Computed values

PET-OMAD-S (machine-learned potential) run on rhombohedral GaIn4Sb5 [No. 160] finished: volume = 33.4 Å³ per atom
PET-OMAD-S (machine-learned potential) run on orthorhombic AgCs2S4Ta [No. 70], +1.5% axial strain in the [100] direction finished: volume = 31.7 Å³ per atom [experimental value: unstrained AgCs2S4Ta (Fddd): volume 32.40 Å³/atom (diffraction)]
DFT (r2SCAN) run on orthorhombic BaHfO6SrTi [No. 47] finished: volume = 13.3 Å³ per atom
PET-OMAD-S (machine-learned potential) run on AgCu2Al3O6 [C2/m], -0.5% biaxial strain in the (001) plane finished: volume = 10.2 Å³ per atom
rVV10 run on orthorhombic PdSSe [No. 29], under biaxial strain of -0.75% in the (001) plane finished: volume = 21.1 Å³ per atom
DFT (r2SCAN) run on Rb2HgF4 [I4/mmm] finished: volume = 20.7 Å³ per atom
MACE-MPA-0+D3(BJ) (machine-learned potential) run on tetragonal ZrSiO4 (zirconium silicate) [No. 125] finished: volume = 10.0 Å³ per atom [experimental value: ZrSiO4 (I41/amd): volume 10.93 Å³/atom (diffraction)]
PET-OMat-S (machine-learned potential) run on CrVO4-type iron vanadate (remark: not the ground state) finished: volume = 12.4 Å³ per atom [experimental value: volume 11.86 Å³/atom (diffraction)]
optB88-vdW run on c-sodium thiophosphate, +4.5% axial strain in the [111] direction finished: volume = 21.3 Å³ per atom [experimental value: unstrained Na3PS4 (P-421c): volume 21.44 Å³/atom (300 K, diffraction)]
MACE-MPA-0 (machine-learned potential) run on tetragonal Ge2O8ScTa [No. 82] finished: volume = 10.3 Å³ per atom
DFT-PBE run on A-site-ordered spinel Cr4CuInS8 finished: volume = 18.5 Å³ per atom
PBE+D3 run on tetragonal GeSiSn2 [No. 115], 1.5 GPa finished: volume = 28.0 Å³ per atom
DFT-PBEsol run on tetragonal Pb3S4Sn [No. 123] finished: volume = 25.2 Å³ per atom
DFT-PBE run on rhombohedral Al2AsP [No. 160], -1.5% axial strain in the [11-20] direction finished: volume = 22.0 Å³ per atom
PET-MAD-S 1.6 (machine-learned potential) run on dolomite-type C2CdMgO6 [No. 148] finished: volume = 10.3 Å³ per atom [experimental value: volume 10.30 Å³/atom (diffraction)]
SevenNet-l3i5 (machine-learned potential) run on rhombohedral CoNi2O6Te [No. 146] finished: volume = 10.8 Å³ per atom
DFT-PBE run on rhombohedral Hf7O16Sr2 [No. 148] finished: volume = 12.7 Å³ per atom
rigid-ion Morse (force field) run on rhombohedral Mg2O5Zn3 [No. 160] finished: volume = 11.8 Å³ per atom
PET-OMAD-S (machine-learned potential) run on Ba2TiSnO6 [P4/mmm] finished: volume = 13.3 Å³ per atom
DFT-PBE run on trigonal AgCl2Cu [No. 156] finished: volume = 23.2 Å³ per atom
DFT-PBE run on Ta2NbC3 [C2/m], +0.8% uniaxial strain along [001] finished: volume = 11.3 Å³ per atom
DFT-PBEsol run on rhombohedral Ba10Br4ClN5 [No. 166] finished: volume = 28.1 Å³ per atom
DFT-PBE run on pyrite-type tin dioxide, 2 GPa finished: volume = 11.3 Å³ per atom [experimental value: SnO2 (P42/mnm) at ambient pressure: volume 11.92 Å³/atom (diffraction)]
DFT-PBEsol run on tetragonal HfN2Zr [No. 123], +1% axial strain in the [100] direction finished: volume = 11.6 Å³ per atom
PBE+D3(BJ) run on hexagonal GaInTe2 [No. 187] finished: volume = 32.4 Å³ per atom
MACE-MPA-0 (machine-learned potential) run on trigonal LiVS2 (lithium vanadium disulfide) [No. 164] (remark: not the ground state) finished: volume = 15.4 Å³ per atom [experimental value: volume 15.19 Å³/atom (diffraction)]
DFT-PBEsol run on rhombohedral Ge3N8Zr3 [No. 146], under biaxial strain of -2% in the (0001) plane finished: volume = 12.1 Å³ per atom
DFT (r2SCAN) run on cubic InLi2Rh [No. 216] finished: volume = 15.5 Å³ per atom
DFT (r2SCAN) run on monoclinic MgO4Zn3 [No. 8] finished: volume = 11.8 Å³ per atom
SCAN run on rhodochrosite (MnCO3) [R-3c] (remark: not the ground state) finished: volume = 10.1 Å³ per atom [experimental value: volume 10.28 Å³/atom (diffraction)]
PET-OMAD-S (machine-learned potential) run on tetragonal Ba2NbO6Zr [No. 123], under biaxial strain of -0.8% in the (100) plane finished: volume = 13.9 Å³ per atom
MACE-MPA-0 (machine-learned potential) run on α-MnTe [P63/mmc] finished: volume = 23.9 Å³ per atom [experimental value: volume 24.89 Å³/atom (diffraction)]